DFT results

Formula  Symmetry  System  experimental value  Method  Remark  Calculated minimum direct band gap [eV]
monoclinic AlInO3  C2/m, monoclinic  (001) facet, 17.6 Å thick film  -  PBE+D3(BJ)  -  0.974
rhombohedral Zn2HgMg2Te5  R3m, rhombohedral  (11-20) facet, 9.0 Å thick film  -  PBEsol+D3(BJ)  -  1.904
α-stannous oxide  -  2D sheet, 2 layers thick  bulk SnO (P4/nmm): smallest direct gap 2.27 eV  PBE+D3(BJ)  -  2.196
GaAlN2  Cm  -  -  PBE+D3  -  2.986
rhombohedral Al2Ga2As3Sb  R3m, rhombohedral  (11-20) facet, 10.2 Å thick film  -  GGA-PBEsol  -  0.929
Ga2SeS  R3m  sheet, 2 layers  -  PBE+D3(BJ)  -  1.726
rutile hafnia  -  (001) facet, 8.1 Å thick film  bulk HfO2 (monoclinic, P21/c): smallest direct gap 5.61 eV (powder, 300 K, diffuse reflectance)  HSE06@PBE  -  4.805
hexagonal lithium peroxide  P63/mmc, hexagonal  (11-20) facet, 7.9 Å thick film  bulk LiO (P63/mmc): optical gap 3.0 eV (powder, 295 K, UV/Vis diffuse reflectance)  PBEsol+D3  -  1.837
trigonal GaInScN3  P3m1, trigonal  (11-20) facet, 6.3 Å thick film  -  r²SCAN  -  0.159
orthorhombic GeS  Pnma  sheet, 1 layer  bulk GeS (Pnma): smallest direct gap 1.7 eV (single crystal, 20 K, photoreflectance)  r²SCAN  -  2.053
orthorhombic Cs2Se3  Cmc21, orthorhombic  (100) facet, 8.1 Å thick film  -  PW91  -  1.111
tetragonal SnSiO4  P-421m, tetragonal  (100) facet, 8.9 Å thick film  -  HSE06@PBE  -  3.758
rhombohedral Zr2N2ClBr  R3m, rhombohedral  -  -  PBE+D3(BJ)  -  2.090
orthorhombic silicon dioxide  Pna21, orthorhombic  (010) facet, 14.2 Å thick film  bulk SiO2 (P42/mnm): optical gap 8.75 eV (single crystal, 290 K, optical absorption threshold)  r²SCAN  -  4.540
orthorhombic magnesium metasilicate perovskite  -  -  MgSiO3 (enstatite, Pbca): band gap 8.8 eV (300 K, normal-incidence specular reflectance)  GGA-PBEsol  -  5.886
zinc-blende cadmium sulphide  F-43m, cubic  (110) facet, 12.5 Å thick film  bulk CdS (sphalerite, F-43m): band gap 2.42 eV (298 K)  GGA-PBEsol  -  1.472
Sn3Se5S  R3  sheet, 2 layers  bulk Sn3Se5S (alloy, P-3m1): optical gap 1.41 eV (300 K, piezoreflectance)  HSE06@PBE  -  1.525
orthorhombic GeSiO4  Cmmm, orthorhombic  (010) facet, 12.4 Å thick film  -  HSEsol  -  3.789
orthorhombic germanium monoselenide  -  2D sheet, 2 layers thick  GeSe (Pnma): smallest direct gap 1.52 eV (nanostructure, 4 layers, diffuse reflectance)  HSE  -  1.540
tetragonal GaIn2P3  I-4m2, tetragonal  (100) facet, 8.1 Å thick film  -  GGA-PBE  -  1.425
rhombohedral Sn2GeSi  R3m, rhombohedral  (11-20) facet, H-passivated thin film, t = 6.4 Å  -  PW91  -  1.300
rhombohedral SnPbSTe  R3m, rhombohedral  -  -  GLLB-SC  -  0.727
ZnMg5O6  -  (100) surface slab, roughly 13 angstroms thick  -  HSE06@PBE  -  5.098
Ge2SiH  -  sheet  -  HSE  -  1.651
orthorhombic AlGaCu2O4  Pnnm, orthorhombic  (001) facet, 7.3 Å thick film  -  GGA-PBEsol  -  1.033
rhombohedral GaInS2  R3m, rhombohedral  -  -  r2SCAN+D3(BJ)  -  1.357
orthorhombic Cu2ClBr  Pmc21, orthorhombic  (010) facet, 19.9 Å thick film  -  GGA-PBEsol  -  0.802
rhombohedral C3Si  R3m, rhombohedral  -  -  PBE0@PBE  -  4.887
tetragonal rutile stannic oxide  -  (110) facet, 13.5 Å thick film  bulk SnO2 (P42/mnm): band gap 3.5 eV (approximate)  HSE06@PBE  -  2.396
orthorhombic LaSO  Cmce, orthorhombic  (110) facet, 5.4 Å thick film  -  HSE06+D3(BJ)  -  3.183
monoclinic Al2In2N3P  Cm, monoclinic  (010) facet, 8.8 Å thick film  -  HSE  -  1.905
cadmium germanium nitride  -  (11-20) surface slab, thickness ≈ 8 Å, indices referred to the ordered cell, Zn substituted for the outermost Cd  -  HSEsol  doubtful: the step to a band edge, which was taken from another method's bands, may not hold here  0.726